ThCr2B6 in Immm, #71 by rVV10 (remark: doubtful: it includes the strain energy of another functional's geometry) -> ΔEf -0.52 eV atom⁻¹
Sn4Se5S3 in Cm, #8 by DFT (PBE) -> ΔEf -0.35 eV atom⁻¹
BiTeI in P3m1, #156 by r2SCAN+D3(BJ) -> ΔEf -0.53 eV atom⁻¹ [observed: formation enthalpy = -82.58 kJ/mol (298 K, EMF data of Aliev and Babanly 2008)]
InGa3AlBP6 in P1, #1 by r2SCAN+D3(BJ)-ATM (remark: doubtful: it includes the strain energy of another functional's geometry) -> ΔEf -0.43 eV atom⁻¹
Hg3ZnSe2Te2 in Pm, #6 by PET-MAD-S 1.6 (machine-learned potential) -> ΔEf -0.32 eV atom⁻¹
Au6CdZrSe3S3 in R3, #146 by DFT (PBEsol) -> ΔEf -0.25 eV atom⁻¹
MgZrO3 in R-3, #148 by DFT-LDA -> ΔEf -3.52 eV atom⁻¹
Al3P2As in Imm2, #44 by revPBE+D3(BJ) (remark: doubtful: it includes the strain energy of another functional's geometry) -> ΔEf -0.47 eV atom⁻¹
monoclinic AlNbO4 in C2/m by DFT (PBEsol) -> ΔEf -2.95 eV atom⁻¹
Sc2Al in P63/mmc by MACE-MPA-0 (machine-learned potential) -> ΔEf -0.35 eV atom⁻¹
CsKAgBiI6 in F-43m, #216 by WC (remark: doubtful: it includes the strain energy of another functional's geometry) -> ΔEf -0.97 eV atom⁻¹
CdHgSTe in R3m, #160 by DFT-LDA (remark: doubtful: it includes the strain energy of another functional's geometry) -> ΔEf -0.27 eV atom⁻¹
CaPb3I8 in P-3m1 by PBEsol+D3(BJ) -> ΔEf -1.50 eV atom⁻¹
Si4Sn3Ge in Fmm2, #42 by PET-OMat-S (machine-learned potential) -> ΔEf 0.14 eV atom⁻¹
HfS3 in P21/m, #11 by DFT-LDA -> ΔEf -1.40 eV atom⁻¹
SrFe2As2 in I4/mmm, #139 by DFT (PBE) (remark: doubtful) -> ΔEf -0.52 eV atom⁻¹